H₂CoO₂, sheet, parallel spins by DFT-PBEsol => a-axis length 3.044 Å, thickness t measured between outermost atomic centres 4.089 Å
PdCu₄Ag (space group F4̄3m) by MACE-MPA-0 (machine-learned potential) => longitudinal wave velocity of the polycrystalline aggregate 4.373 km/s, transverse acoustic velocity vT in polycrystalline form 2.258 km/s, Debye characteristic temperature from elastic data 315.8 K
Mo2S3 (space group P21/m), +1.5% uniaxial strain along [010] by PET-OMat-S (machine-learned potential) => V/N 16.8 Å^3/atom; vs expt.: unstrained Mo2S3 (P21/m): volume = 16.48 Å³/atom (diffraction)
Ba₃SrIr₂O₉ (space group P3̄m1) by DFT-PBEsol => ΔEf -1.92 eV per atom
Mn₅Ga₆ (space group Immm) by HSE03 => magnetic moment 1.50 μ_B/atom
Pb4SSe2Te (space group R3m), R3m order with 10% unlike pairs by DFT-PBEsol => energy relative to the R3m ordering with 20% unlike pairs 0.659 meV per atom
Ni₂Se (space group Cmcm), -1% uniaxial deformation along [001] by optB88-vdW => theoretical bandgap energy 0.00 eV
V2Cu (space group Fmmm) by TPSS => electronic DOS in a window of about ±0.2 eV centered on the Fermi energy 0.822 states/eV per atom, average Fermi velocity 3.363 10⁵ m/s
HfO2 (space group Pmn21), +2.25% shear strain between [100] and [010] by DFT-PBEsol => theoretical bandgap energy 3.70 eV; vs expt.: unstrained HfO2 (monoclinic, P21/c): band gap = 5.8 eV
YIr₂P₂ (space group P4/nmm) by DFT (r2SCAN) => electronic DOS in a window of about ±0.2 eV centered on the Fermi energy 0.343 states/eV per atom
In₄Sn₃PbTe₄ (space group Pm) by optB88-vdW (remark: doubtful: it includes the strain energy of another functional's geometry) => ΔEf -0.16 eV per atom
MnRuZn4 (space group Immm) by DFT-PBEsol (remark: not the ground state) => K0 146 GPa